Calculated properties

| Formula | Symmetry | System | Functional | Theoretical band gap [eV] | measured |
|---|---|---|---|---|---|
| wurtzite beryllium monoxide | - | +1.6% biaxial strain in the (10-10) plane | HSE06 | 9.17 | unstrained BeO (wurtzite, P63mc): band gap 10.6 eV |
| ordered BaZr₀.₅Ti₀.₅O₃ | Pmm2, orthorhombic | +1% biaxial strain in the (010) plane | HSE06 | 3.85 | unstrained BaZr0.5Ti0.5O3 (alloy, Pm-3m): band gap 3.3 eV (diffuse reflectance) |
| PdCo₂HfSi₄ | Pm, monoclinic | -2.25% biaxial strain in the (010) plane, other dimensions held | r²SCAN | 0.00 | - |
| o-hafnium(IV) oxide | Pca2₁, orthorhombic | +3% biaxial strain in the (001) plane, other dimensions held | HSE06 | 6.06 | unstrained HfO2 (phase not stated): band gap 5.8 eV (approximate value) |
| SnGeSi4N8 | Pm | +1% biaxial strain in the (001) plane | PBE | 2.53 | - |
| monoclinic AlGaO3 | C2/m | - | PBE | 3.27 | AlGaO3 (alloy, R-3c): band gap 6.45 eV (film, XPS energy-loss onset) |
| Cs2AgInCl6 double perovskite | Fm-3m | - | WC | 0.88 | - |
| ordered In₀.₅GaAl₀.₅O₃ | Cm, monoclinic | at 3 GPa | PBE | 1.87 | - |